First-principles data

Within rev-vdW-DF2, PbAg₂SiS₃Se (P1) is found to have a calculated direct band gap of 1.351 eV.

Within M08-HX, Mg₂PbSnSe₄ (P2/m) is found to have a calculated direct band gap of 3.297 eV.

Within r2SCAN+rVV10, hafnon (hafnium silicate) (+1% uniaxial strain along [001]) is found to have an average volume per atom of 10.8 Å³/atom. Experimentally, unstrained HfSiO4 (I41/amd) has a volume of 10.73 Å³/atom (diffraction).

Within evGW0@r2SCAN, AgCuGa₂Se₄ (I4̄) (at 6 GPa) is found to have a calculated E_gap of 1.48 eV.